DFT results

[DFT (LDA)] monoclinic NaOH(010) surface (No. 11), t_film = 5.1 Å: calculated band gap = 2.5 eV
[DFT-PBE] TaOs2Al (Fm-3m), (110) surface, 4.4 Å film: calculated band gap = 0.0 eV
[revPBE] Li₂CaSiO₄(100) surface (No. 121), t_film = 12.6 Å: calculated band gap = 4.1 eV
[HSE06@PBE] ordered W₀.₅Mo₀.₅SSe (No. 6), atomically thin sheet, number of layers: 2: calculated band gap = 1.8 eV; vs measured: W0.5Mo0.5SSe (alloy, P63/mmc): optical gap = 1.74 eV (nanostructure, UV-Vis absorbance)
[DFT (LDA)] ordered Hg₀.₅Zn₀.₅Se(112̄0) surface (No. 160), t_film = 8.3 Å: calculated band gap = 1.1 eV
[DFT-PBE] FeB-type TiSi (No. 62): calculated band gap = 0.0 eV; vs measured: band gap = 0 eV (metallic, no gap)
[DFT-PBE] paraelectric CsH₂PO₄: calculated band gap = 5.1 eV
[DFT-r2SCAN] ordered In₀.₅Ga₀.₅As(112̄0) surface (No. 156), t_film = 4.1 Å: calculated band gap = 2.0 eV; vs measured: In0.5Ga0.5As (alloy): band gap = 0.8 eV (polycrystal, 100 K, direct, n = 5e16 to 2.5e18 cm-3, photoconductivity)
[WC] Mo₃Se₅S, atomically thin sheet: calculated band gap = 1.5 eV
[HSE06@PBE] Ge₂PBr (No. 31), atomically thin sheet, 1 monolayer: calculated band gap = 1.7 eV
[PW91] CaAg (No. 63): calculated band gap = 0.0 eV
[HSE06@PBE] WSSe (No. 160), atomically thin sheet, number of layers: 3: calculated band gap = 1.0 eV; vs measured: WSSe (R3m): optical gap = 1.77 eV (film, 1 layer, 295 K, micro-photoluminescence peak)